{"compound": "fluorite HfO2", "method": "MACE-MPA-0 (machine-learned potential)", "atomic volume [Å^3/atom]": 10.9, "experiment": "volume 11.15 Å³/atom (diffraction)"}
{"compound": "Sc4SiGe3", "space_group": "Cm, no. 8", "system": "Cm ordering", "method": "PBEsol", "density of states N(E) averaged over approximately E_F ± 0.4 eV [states/eV per atom]": 0.515}
{"compound": "Mn3Pt", "space_group": "Pm-3n, no. 223", "method": "r2SCAN", "remark": "not the ground state", "E_form [eV atom⁻¹]": -0.22}
{"compound": "Y4PbPTe2", "space_group": "Imma, no. 74", "method": "BEEF-vdW", "density of states N(E) averaged over approximately E_F ± 0.4 eV [states/eV per atom]": 0.306}
{"compound": "Sc3ZrIn2C2", "space_group": "P-3m1, no. 164", "method": "PET-OMAD-S (machine-learned potential)", "E_form [eV atom⁻¹]": -0.65}
{"compound": "LiBr", "space_group": "P63mc, no. 186", "system": "at 3 gigapascals", "method": "GLLB-SC", "electron effective mass m* [m₀]": 0.42}
{"compound": "SrCoSb", "space_group": "P63/mmc, no. 194", "system": "lattice fixed to that of SrPdSb", "method": "SevenNet-0 (machine-learned potential)", "shear modulus (VRH average) [GPa]": 18.22, "Young's modulus E in the Hill approximation [GPa]": 46.29, "C11 [GPa]": 67.85, "C12 [GPa]": 24.63, "C13 [GPa]": 22.75, "C33 [GPa]": 38.66}
{"compound": "Co9AgCu2", "space_group": "P-1", "system": "P-1 order with 67% unlike pairs", "method": "r2SCAN", "remark": "doubtful: it includes the strain energy of another functional's geometry", "E_form [eV atom⁻¹]": 0.18}
{"compound": "Co2Pb5", "space_group": "R-3m, no. 166", "method": "MACE-MPA-0 (machine-learned potential)", "E_form [eV atom⁻¹]": 0.31}
{"compound": "Mg6Te5Se", "space_group": "C2/m, no. 12", "system": "+1.2% shear, axes [001] and [010]", "method": "M05", "calculated direct gap E_g,dir [eV]": 2.050}
{"compound": "Sr2Mn2OSe2F2", "space_group": "I4/mmm, no. 139", "system": "ferromagnetically ordered", "method": "PBEsol+U", "largest local magnetic moment (spin contribution) [μB]": 4.529}
{"compound": "antiperovskite Sr3GeO", "space_group": "Pnma, no. 62", "system": "ε = +2.4% along [010], all other strain components zero", "method": "GW (G0W0@r2SCAN)", "remark": "doubtful: the k-mesh, or the interpolation on it, may be too coarse", "calculated E_gap [eV]": 0.85}
{"compound": "GaB4As3PSb", "space_group": "P1, no. 1", "system": "at 3 gigapascals", "method": "HSE06", "first-shell B bond distance (max.) [angstrom]": 2.263, "ΔV/V_0 [%]": -2.282}
{"compound": "α-MnSO4", "method": "LDA+U", "net spin moment [μB/atom]": 0.83}
{"compound": "RbIrS2", "space_group": "P-3m1", "method": "PBEsol", "calculated E_gap [eV]": 1.20}
{"compound": "CsAu2PO4", "space_group": "I-42m", "method": "LDA", "density of states N(E) averaged over approximately E_F ± 0.2 eV [states/eV per atom]": 0.133}
{"compound": "Sr3WO6", "space_group": "C2/m, no. 12", "system": "under biaxial strain of -1% in the (010) plane", "method": "MS2", "electron effective mass m* [m₀]": 0.95}
{"compound": "K3NbO4", "space_group": "I-42m, no. 121", "method": "LDA", "remark": "doubtful", "hole effective mass (harmonic mean over directions) [m₀]": 5.435}
{"compound": "SrInVF6", "space_group": "P312", "system": "on the lattice of CaInVF6", "method": "PBEsol+DMFT", "largest paramagnetic-state d-shell local moment at long times [μB]": 1.966, "maximum instantaneous local moment of a d shell [μB]": 2.085}
{"compound": "Cd3In2Al", "space_group": "Cmmm", "system": "-1.2% biaxial strain in the (001) plane", "method": "r2SCAN", "density of states N(E) averaged over approximately E_F ± 0.2 eV [states/eV per atom]": 0.357, "mean biaxial stress (tension positive) [GPa]": -0.916}
{"compound": "C14H16Cu2N8S4", "space_group": "P-1, no. 2", "system": "at 1 gigapascals", "method": "MN15", "largest local magnetic moment (spin contribution) [μB]": 0.497}
{"compound": "Ag3TeO3F3", "space_group": "R3, no. 146", "method": "CAM-B3LYP", "remark": "doubtful: it relaxed to a cell whose proportions differ from the given one's by over 8%", "calculated direct gap E_g,dir [eV]": 4.868}
{"compound": "Na3AlF6", "space_group": "I4/mmm, no. 139", "method": "GW (G0W0@HSE06)", "calculated direct gap E_g,dir [eV]": 10.26}
{"compound": "Hg3ZnS3Te", "space_group": "Pm, no. 6", "method": "MACE-MPA-0 (machine-learned potential)", "atomic volume [Å^3/atom]": 27.6}